DFT results

| formula | symmetry | case | theory | theoretical bandgap energy [eV] | experimental value |
|---|---|---|---|---|---|
| elpasolite Cs2NaScF6 | Fm-3m | - | hybrid DFT (HSE06) | 9.48 | - |
| zinc-blende beryllium selenide | - | - | HSEsol | 3.38 | band gap 4.2 eV |
| BN | P-6m2 | -1.5% biaxial strain in the (0001) plane | non-SCC DFTB+LJ (tight binding) | 3.98 | unstrained BN (P-6m2): optical gap 6.04 eV (deep-UV cryogenic micro-photoluminescence of the exciton) |
| wurtzite magnesium selenide | #186 | - | DFT (LDA) | 2.40 | MgSe (zinc blende, F-43m): band gap 4.05 eV (300 K) |